SiH3 on am-Al2O3 with a surface OH concentration of 7.2×10¹⁴ cm⁻² (coverage 0.90 per nm², intact) was studied in RPBE-D3//r2SCAN+rVV10 (remark: not checked against measurements; one small patch, and a learned potential made the glass; the surface is metastable, as it has a lower form), where its adsorption energy, negative when adsorption is favourable equals -0.35 eV.

An O atom (bonded to 1 In and 3 Zn at 1.96 to 2.17 Å) in a-In–Ga–Zn–O with cation ratio In:Ga:Zn = 5:1:6 (defect-free, quenched sample 2) was studied in r2SCAN with semicore states (remark: such values missed their lab check; a learned potential made the glass), where its C_Q(¹⁷O) equals -1.18 MHz.

ZrHg3 (Pm-3m) was studied in DFT-r2SCAN (remark: the lattice has imaginary phonons at 295 K in one or more functionals), where its lattice parameter a equals 4.409 Å. When ZrHg3 (Pm-3m) is measured, a = 4.365 Å (diffraction).

Within dielectric-dependent r2SCAN hybrid on r2SCAN geometries, oxygen on the arsenic sublattice at the Ga-core 30° Shockley partial dislocation in GaAs (F-43m) (Burgers vector 1/6⟨112⟩, line along ⟨110⟩, glide plane (111), core structure: glide set, with its core atoms paired along the line, one defect per 16.0 Å of line) (remark: the same calculation in r2SCAN missed its lab check in Si; includes the potential of a charged line, which depends on the cell) is found to have a segregation energy to the dislocation for charge state +1, sign chosen so that positive means attraction of 1.00 eV.

A boron-on-arsenic substitution in zincblende InAs (F-43m) was studied in r2SCAN+rVV10 with HSE06 band edges (remark: spin-orbit coupling matters here, and is left out; may be too deep; a charge may not be stable; only probably shallow; this method missed its lab check), where its ε(-1/0) − Ev equals 0.10 eV and its Ec − ε(-1/0) equals 0.32 eV.

A Zn atom (bonded to 3 O; to 4 O without the defect; 3.32 Å from the defect) at interstitial H (charge -1; as a hydroxyl; nearest metals Ga at 2.5 Å, Ga at 2.7 Å, In at 2.7 Å, Ga at 3.3 Å and Zn at 3.3 Å) in a-InGaZnO4 at a low density of 5.24 g/cm³ was studied in DFT-r2SCAN (remark: such values missed their lab check; a learned potential made the glass; metals trap two of the electrons, and in HSE06 such forms are almost never as stable as charge +1; includes a lasting rearrangement of the glass), where its C_Q(⁶⁷Zn) equals -19.1 MHz and its EFG asymmetry parameter η equals 0.86.

Mo(OH)Cl4/Mo(110) was studied in rev-vdW-DF2 (remark: some starts fell apart, so it may be short-lived), where its q_ads (Bader) equals -1.79 e, its work function change upon adsorption at one adsorbate per 1.12 nm² equals 0.48 eV and its highest-frequency harmonic mode of the adsorbate equals 3541 cm-1.

Within r2SCAN+rVV10, H2S on an a-SiO2 slab with surface densities of 2.1 trimethylsiloxy and 2.1 OH per nm² (coverage 0.69 per nm², intact) (remark: one small patch, and a learned potential made the glass; the surface is metastable, as it has a lower form) is found to have an adsorbate net charge from Bader analysis of 0.00 e and a ΔE_vac on adsorption of 0.22 eV.

Within HSE06-D3(BJ)//r2SCAN+rVV10, the etch step (*N)2SiF2 + HF(g) + H2O(g) → (*N)SiF3 + *NH + H2O(g) (HF breaking the Si-N back bond, with H2O as the proton's relay; once the site has reacted with 1 HF) on non-crystalline Si3N4 with surface concentrations [NH2] = 4.3 nm⁻² and [NH] = 4.3 nm⁻² (at the Si that starts bonded to F at 1.59, F at 1.61, N at 1.73 and N at 1.75 Å, whose 1.73 Å bond breaks, 1.16 nm² cell) (remark: one patch of a glass that a learned potential made; one site of one small amorphous model; the surface is metastable, as it has a lower form) is found to have a calculated electronic band gap of the thin slab prior to the step, with surface states included of 4.71 eV, a vacuum-aligned HOMO level of the starting slab of -5.53 eV, a lowest unoccupied level of the slab relative to the vacuum level before reaction of -0.82 eV and a calculated thin-slab energy gap at the reaction saddle point, taking surface states into account of 4.96 eV.

Within LC-ωPBE-D3(BJ)/SMD//B3LYP-D4 with no outer waters and a literature proton hydration energy, the aqueous deprotonation with ligand loss [Co(C3H3O4)(H2O)5]⁺ → [Co(C3H2O4)(H2O)4] + H2O + H⁺ (ligand, in any protonation state: malonate) (remark: the same calculation in ωB97M-V/SMD missed its lab check; the method's mean absolute error on like measurements is 4.1 log units) is found to have an acid dissociation constant (pKa) at 25 °C of 3.4.

Within r2SCAN+rVV10, one H2 molecule in Si4O5N2 (amorphous) (at one cell's bottleneck, in a ring of 6 Si, 3 N and 3 O atoms, centred 2.02 Å from the nearest atom of the undisturbed glass, closest contact H to O 2.31 Å, at the transition state) (remark: a learned potential made the glass) is found to have a maximum guest harmonic frequency in the frozen-host approximation of 4420 cm-1, an ω_harm of the guest (2nd highest mode, fixed host) of 760 cm-1, a guest harm. vib. freq. (3rd highest, glass fixed) of 540 cm-1, a 4th highest harmonic vibrational wavenumber of the guest in the rigid glass of 450 cm-1 and a 5th highest harmonic vibrational wavenumber of the guest in the rigid glass of 320 cm-1.

Within DFT-HSE06, a missing nitrogen atom in hexagonal GaN (charge +2, spin 1/2, about C3v symmetry, nucleus: N with 4 Ga at 1.89 to 1.98 Å, 1.89 Å from the atom with the most spin, mean of 6 alike) (remark: this charge is never the stable one) is found to have a ¹⁴N isotropic hyperfine coupling constant of 3.70 MHz, an axial part b of the ¹⁴N hyperfine interaction (A∥ = a_iso + 2b) of 1.29 MHz, a CQ(¹⁴N) of 0.61 MHz, an EFG asymmetry parameter η of 0.58, a Voronoi spin population of the atom of 0.025 electrons and an integrated s spin density inside the atomic PAW sphere of 0.002 electrons.

the Fe + Os system (two neutral atoms in free space) (lowest electronic state found, relative to the separate atoms) was studied in scalar-relativistic ωB97M-V (remark: not checked against measurements; lacks spin-orbit coupling, which matters here), where its energy relative to the separated atoms at R = 1 Å equals 133.1 eV, its energy relative to the separated atoms at R = 1.1 Å equals 78.22 eV, its energy relative to the separated atoms at R = 1.2 Å equals 45.27 eV, its energy relative to the separated atoms at R = 1.3 Å equals 25.83 eV, its energy relative to the separated atoms at R = 1.4 Å equals 14.56 eV and its energy relative to the separated atoms at R = 1.5 Å equals 8.194 eV.

gaseous ReO2Cl (name: chlorodioxorhenium) was studied in ωB97M-V without VV10//ωB97X-D3(BJ), where its dipole moment equals 2.07 D.

the aqueous equilibrium [FeF3(H2O)3]⁻ + F⁻ ⇌ [FeF4(H2O)2]²⁻ + H2O was studied in ωB97M-V/SMD//B3LYP-D4 with 12 explicit outer waters (remark: this method missed its lab check; the method's mean absolute error on like measurements is 1.8 log units; a structure keeps a stray imaginary mode), where its binding constant expressed as log10 K at 25 °C equals -3.6 and its standard Gibbs energy of reaction (ΔrG°) at 25 °C equals 20.6 kJ/mol.

Within scalar-relativistic r2SCAN, the Ni + Ge system (two neutral atoms in free space) (lowest electronic state found, positive if the Ge end is positive) is found to have a dipole moment at R = 0.25 Å of -1.13 D, a dipole moment at R = 0.3 Å of 0.52 D, a dipole moment at R = 0.35 Å of 0.29 D, a dipole moment at R = 0.4 Å of 0.25 D, a dipole moment at R = 0.45 Å of 1.23 D and a dipole moment at R = 0.5 Å of 2.30 D.

Within rev-vdW-DF2, Me-amd* + SiI2* formation from SiI2N(C(CH3)(NCH3))(CH3)* on (111)-oriented, Si-terminated CoSi2 (Me-amd: N,N'-dimethylacetamidinate) (remark: not checked against measurements) is found to have a ΔrE for separately adsorbed species of 0.21 eV.

the Be + In system (two neutral atoms in free space) (lowest electronic state found, spin-unrestricted) was studied in scalar-relativistic ωB97M-V (remark: unlike r2SCAN's), where its net number of unpaired electrons at 1.8 Å equals 1.

Ce-doped monoclinic ZrO2 (P21/c) with 6.25% of cation sites substituted (stress-free, one quasi-random Zr30Ce2O64 cell) was studied in DFT-HSE06 (remark: not checked against measurements), where its calculated band-gap energy (counting any defect levels) equals 4.2 eV.

The reaction Hf(NMe2)4 → C8H23HfN4* + H* (by C-H scission; Hf(NMe2)4 = tetrakis(dimethylamido)hafnium) at a full inhibitor layer of CF3COOH (bound by CF3COOH → C2OF3* + O* + ½ H2; 3.4 per nm²), less one molecule per cell, on bare W(110) (1.48 nm² cell) was studied in optB88-vdW//r2SCAN+rVV10 (remark: not checked against measurements; the adsorbed precursor is ionized, so this holds only at about one per cell), where its ΔE‡ (from the adsorbed state) equals 0.26 eV.

The reaction Zr(NH2)2* + F* + NH3(g) → Zr(NH2)3* + HF(g) at a top Zr atom (originally bonded to 6 F) on β-phase ZrF4(100) (1.54 nm² cell) was studied in HSE06-D3(BJ)//r2SCAN+rVV10 (remark: not checked against measurements; a state may be metastable), where its reaction energy of the ligand uptake step equals 0.95 eV.

scission of surface-bound Al(CH2CHCH2)(C2H5) into surface-bound Al(C2H5) and CH2CHCH2 on the Al/Ni termination of NiAl(110) was studied in harmonic transition-state theory on r2SCAN+rVV10//rev-vdW-DF2 (remark: the same calculation in rev-vdW-DF2 missed its lab check on barriers; no saddle was found on the path), where its log10 k_fwd (s⁻¹) at 200 °C equals 12.0, its log10 k_fwd (s⁻¹) at 300 °C equals 12.2, its log10 k_fwd (s⁻¹) at 400 °C equals 12.3 and its common logarithm of the rate constant of the back reaction in s⁻¹ per site, at 300 °C and unit coverages equals 11.7.

Within DLPNO-CCSD(T)/CBS//B3LYP-D4 plus ωB97M-V/SMD solvation, the GeH2(GeH3)-GeH3 + F⁻ reaction in water (Ge-Ge cleavage, Ge cluster model) (3 further explicit waters, etchant at 1 mol/L, direct path with no adduct) (remark: this method missed its lab check; no saddle was found, so a constrained structure stands in for it) is found to have a Gibbs energy at 25 °C of transition state 1 (Ge–F formation with Ge–Ge scission) with respect to the infinitely separated reactants of 151.1 kJ/mol.

the reaction Ru(C2H5)Cp(CO)2* → Ru(CH3CH)Cp(CO)2* + H* on Ru(0001) precovered with 1.3 (Cp) per nm² (1.59 nm² cell) was studied in rev-vdW-DF2 (remark: this method missed its lab check on clean surfaces' barriers), where its ETS − EIS, with the adsorbed reactant as initial state equals 0.28 eV, its transition-state energy relative to the gas-phase reactant equals -2.46 eV and its change in apparent activation energy relative to the clean surface, both measured from the gas phase equals 0.07 eV.